DFT results

Task: estimate the DFT-HSE06 result for Rh2CdZn3 in Cmmm (remark: without LO-TO splitting).
Answer: top zone-centre optical mode 217 1/cm

Q: What does DFT-HSE06 give for Ti3GeO8 in Pmmm?
A: The ΔE_f is -2.81 eV atom⁻¹.

Task: estimate the r2SCAN+D3(BJ) result for Cu2Bi2O2SSe in P4mm (remark: doubtful).
Answer: wavenumber of the lowest-lying optical phonon at the Brillouin zone centre (negative if imaginary) 48.52 1/cm

Task: estimate the MACE-MPA-0 (machine-learned potential) result for Ca3AuAl3Si2 in P-62m (remark: without LO-TO splitting).
Answer: top zone-centre optical mode 278 1/cm

Q: What does DFT-PBEsol give for RbCN in Pmmn?
A: The polycrystalline shear wave velocity is 1.338 km s⁻¹ and the Θ_D (elastic) is 152.4 K.

Task: estimate the DFT-HSE06 result for RbNa2Sc3S6 in Cm (on the lattice of RbNa2Sc3Se6) (remark: doubtful: a control may not isolate what it is meant to, or may not be quite as described).
Answer: theoretical E_g (direct) 3.393 eV

Q: What does DFT-PBEsol give for MgNi5 in Cmmm?
A: The wavenumber of the lowest-lying optical phonon at the Brillouin zone centre (negative if imaginary) is 165.2 1/cm.

Q: What does HSE06+D3 give for YTeBr in Pmmn (biaxial ε_∥ = -1%, (001) plane)?
A: The maximum distance from Y to its first-shell neighbors is 3.071 Å and the lattice strain perpendicular to the (001) planes is 0.565 %.

Task: estimate the DFT-PBEsol result for Mg2Pd3Zn in P4/mmm.
Answer: second-order elastic constant C33 141.8 GPa, second-order elastic constant C44 73.59 GPa, Drude plasma energy ħω_p averaged over directions 6.553 eV, in-plane Drude plasma frequency 6.054 eV, intraband plasma energy for polarisation parallel to the c axis 7.449 eV and orientation-averaged ρλ product 12.45 10⁻¹⁶ Ω m²

Q: What does DSH give for KCd2InSe4 in I-42m (biaxial ε_∥ = +3%, (001) plane)?
A: The theoretical VBM–CBM gap is 1.62 eV.

Task: estimate the PET-MAD-S 1.6 (machine-learned potential) result for Al6AsPS4 in C2/m (remark: without LO-TO splitting).
Answer: top zone-centre optical mode 381 1/cm

Q: What does DFT-r2SCAN give for ZnCo2Ga in Fm-3m (remark: without LO-TO splitting)?
A: The top zone-centre optical mode is 265 1/cm.

Q: What does DFT-r2SCAN give for CaAgAs in F-43m?
A: The volume per atom is 23.2 Å³/atom.
Experimentally, CaAgAs (P-62m) has a volume of 21.32 Å³/atom (diffraction).

Task: estimate the DFT-r2SCAN result for Cu2CdSnS2Te2 in Fmm2 (at 1 GPa).
Answer: wavenumber of the lowest-lying optical phonon at the Brillouin zone centre (negative if imaginary) 45.36 1/cm

Task: estimate the r2SCAN+SOC result for VHfWC3 in P-3m1.
Answer: density of states N(E) averaged over approximately E_F ± 0.4 eV 0.392 states/eV per atom

Task: estimate the DFT-PBEsol result for ZnRhIn2 in P4/mmm.
Answer: density of states N(E) averaged over approximately E_F ± 0.2 eV 0.347 states/eV per atom, Fermi velocity averaged over the Fermi surface 6.734 10⁵ m/s, second-order elastic constant C11 138.6 GPa, second-order elastic constant C12 78.76 GPa, second-order elastic constant C13 106.0 GPa and second-order elastic constant C33 146.3 GPa

Task: estimate the DFT-PBEsol result for Sr2Pb in Fm-3m.
Answer: ΔE_f -0.53 eV atom⁻¹

Task: estimate the DFT (LDA) result for Pb2Zn2STe3 in Pm.
Answer: Voigt–Reuss–Hill shear modulus 20.20 GPa, VRH-averaged elastic modulus E 52.71 GPa, Poisson's ratio ν_H in the Hill approximation 0.305, longitudinal wave speed c_L in a polycrystal 3.188 km s⁻¹ and polycrystalline shear wave velocity 1.689 km s⁻¹

Q: What does DFT-HSE06 give for GaAlAs2 in P2/m?
A: The theoretical E_g (direct) is 0.773 eV.

Q: What does DFT-r2SCAN give for B20 RuSi (biaxial ε_∥ = -1%, (111) plane)?
A: The strain-induced change in total energy is 4.058 meV/atom and the mean in-plane normal stress in the tension-positive convention is -4.865 GPa.

Task: estimate the DFT-PBEsol result for BaMn2As2O in P4/mmm.
Answer: density 6.515 g/cc, mean distance to the closest neighbouring atom 2.398 Å and Mn–neighbour distance averaged over the 2 closest atoms 2.009 Å

Task: estimate the DFT-r2SCAN result for Ru4SnN2O in P-6m2.
Answer: volume per atom 12.0 Å³/atom

Q: What does DFT-HSE06 give for CuSn4 in Ccce?
A: The volume per atom is 24.0 Å³/atom.

Task: estimate the BLYP result for PdAuIn in Imma.
Answer: ΔE_f -0.29 eV atom⁻¹